r²SCAN+rVV10 run on orthorhombic CaGaP (Pnma) finished: cell volume per atom = 21 Å3/atom
r²SCAN+rVV10 run on monoclinic Cs2Ga3(As3O10)(AsO4)2 (C2/c), non-spin-polarized finished: cell volume per atom = 15 Å3/atom
r2SCAN run on cubic Sc2N (Fd-3m) finished: cell volume per atom = 16 Å3/atom
r2SCAN run on tetragonal PbPd2O4 (I4_1/a) finished: cell volume per atom = 12 Å3/atom
r2SCAN run on cubic HfNiPb (F-43m) finished: cell volume per atom = 19 Å3/atom
r²SCAN+rVV10 run on monoclinic LaAg(CO3)2 (C2/c) finished: cell volume per atom = 13 Å3/atom
r²SCAN+U run on monoclinic KYMnWO6 (P2_1) finished: cell volume per atom = 13 Å3/atom
r2SCAN run on Ca2Zn12Al5 (R-3m) finished: cell volume per atom = 16 Å3/atom
r2SCAN run on monazite terbium phosphate finished: cell volume per atom = 11 Å3/atom [experimental value: TbPO4 (I41/amd): volume 12.13 Å³/atom (diffraction)]
r²SCAN+rVV10 run on PdB26N27 (P1) finished: cell volume per atom = 9 Å3/atom
r2SCAN run on orthorhombic Sm3Pd2Ge3 (Cmcm) finished: cell volume per atom = 21 Å3/atom
LDA run on tetragonal ScHfSn (P4/nmm) finished: cell volume per atom = 22 Å3/atom
r2SCAN run on monoclinic Cd8Si8Sb15S (C2) finished: cell volume per atom = 30 Å3/atom
r2SCAN run on monoclinic Ra3Nb4O13 (C2/c) finished: cell volume per atom = 20 Å3/atom
r2SCAN run on cubic HfZr3C4 (Pm-3m) finished: cell volume per atom = 13 Å3/atom
r²SCANh run on cubic Sr24Sn3SiO32 (Pm-3m) finished: cell volume per atom = 17 Å3/atom
r²SCAN+U run on monoclinic Sr2CdWO6 finished: cell volume per atom = 14 Å3/atom
r2SCAN run on monoclinic Bi2P4O13 (C2/c) finished: cell volume per atom = 14 Å3/atom [experimental value: volume 13.81 Å³/atom (diffraction)]
r2SCAN run on orthorhombic In24TaV7O56 (Fmm2) finished: cell volume per atom = 12 Å3/atom
r²SCAN+U run on spinel ZnIn2O4 (Fd-3m) finished: cell volume per atom = 13 Å3/atom
r2SCAN run on cubic Laves phase ScCo2 finished: cell volume per atom = 14 Å3/atom [experimental value: volume 13.63 Å³/atom (diffraction)]
r2SCAN run on MnCoB3 (Cmcm) finished: cell volume per atom = 8 Å3/atom
r2SCAN run on tetragonal Nd2CoRuSi2 (P-4m2) finished: cell volume per atom = 20 Å3/atom
r2SCAN run on monoclinic ZrNb5C5 (C2/m) finished: cell volume per atom = 12 Å3/atom